DFT results

InGa2AlP4 (Pm), -2% uniaxial strain along [001]; DFT (LDA); calculated bandgap: 1.1 eV
monoclinic zinc metasilicate (C2/m), +3% uniaxial strain along [010]; rigid-ion Morse (force field) (remark: doubtful: it relaxed to a cell whose proportions differ from the given one's by over 8%); volume: 11 A^3/atom [observed: unstrained ZnSiO3 (C2/c): volume = 11.05 Å³/atom (diffraction)]
cubic SrCaRu2O6 (Fm-3m); PBEsol+U; magnetic moment per atom: 0.3 μB per atom
rhombohedral SnGeSeTe (R3m); PBE0@PBE; calculated bandgap: 1.1 eV
orthorhombic TaV2CN2 (Amm2), -0.8% biaxial strain in the (001) plane; PET-OMAD-S (machine-learned potential); volume: 9 A^3/atom
GaAlP2 (P-4m2), -0.5% biaxial strain in the (001) plane; DFT (PBE) (remark: without LO-TO splitting); highest-frequency Γ mode without LO–TO splitting: 426 1/cm
GeSb (F-43m); MACE-MPA-0 (machine-learned potential); E_f: 0.3 eV atom⁻¹
trigonal PbSi5C6 (P3m1), -3.6% biaxial strain in the (0001) plane; DFT (LDA); strain energy: 51.87 meV atom⁻¹; ⟨σ∥⟩ (tension positive): -21.92 GPa
monoclinic zirconium chloride (P2/c), -1% uniaxial strain along [100]; PBE+D3(BJ) (remark: without LO-TO splitting); highest-frequency Γ mode without LO–TO splitting: 397 1/cm
cubic TiCo2Mn (Fm-3m); DFT (PBEsol); mean magnitude of the group velocity on the Fermi surface: 2.892 10⁵ m/s; largest on-site spin moment: 2.833 Bohr magnetons
rhombohedral chromic bromide; vdW-DF-C09 (remark: doubtful); electron effective mass: 1.93 mₑ
trigonal TaMo2CrN4 (P3m1); DFT (LDA) (remark: doubtful); E_f: -1.2 eV atom⁻¹
hexagonal Rb5AgTe3 (P-62m), at 4 GPa; DFT (LDA); calculated smallest direct gap: 0.741 eV
monoclinic Ge3SiO8 (P2/m), +1.6% uniaxial strain along [001]; HSE06@PBE; calculated smallest direct gap: 3.641 eV
fluorite calcium difluoride, +0.5% uniaxial strain along [001]; GW (G0W0 from PBE); calculated smallest direct gap: 10.68 eV [observed: unstrained CaF2 (Fm-3m): smallest direct gap = 12.1 eV (far-UV reflectance)]
trigonal TiSiC2 (P3m1); PET-MAD-S 1.6 (machine-learned potential); lowest Γ-point phonon frequency excluding acoustic modes (imaginary reported as negative): 120.1 1/cm
orthorhombic ScInAlN3 (Imm2), +0.8% uniaxial strain along [001]; DFT (PBEsol); lattice parameter a: 3.100 Å; cell parameter along the b axis: 4.455 Å; c lattice constant: 9.377 Å; D_calc: 5.868 g/cc; average nearest-neighbor distance: 2.129 Å; min. Sc–1NN distance: 2.146 Å
hexagonal vanadium(III) nitride (P63/mmc); PBE+rVV10L; D(E) averaged from about 0.2 eV below to about 0.2 eV above EF: 0.494 states/eV per atom; mean magnitude of the group velocity on the Fermi surface: 2.596 10⁵ m/s
trigonal magnesium silicon nitride (P3m1); hybrid DFT (HSE06); calculated bandgap: 2.7 eV [observed: MgSiN2 (Pna21): band gap = 5.6 eV (X-ray emission and absorption)]
CdO (Fm-3m), -0.8% uniaxial strain along [110]; PET-OMat-S (machine-learned potential) (remark: without LO-TO splitting); highest-frequency Γ mode without LO–TO splitting: 241 1/cm [observed: unstrained CdO (rocksalt, Fm-3m): highest zone-centre phonon = 262 cm⁻¹ (infrared measurements)]
FeVS2Te2, sheet; MS2 (remark: doubtful); WF: 4.3 eV
orthorhombic Cd2AgBiO4 (Pmc21); MACE-MPA-0 (machine-learned potential); volume: 18 A^3/atom
Ni2HgSi (P4/mmm), at 12 GPa; PET-OMat-S (machine-learned potential); lowest Γ-point phonon frequency excluding acoustic modes (imaginary reported as negative): 84.92 1/cm
trigonal In3Ga2AlN6 (P3m1), +3% uniaxial strain along [11-20]; DFT (PBEsol); volume: 13 A^3/atom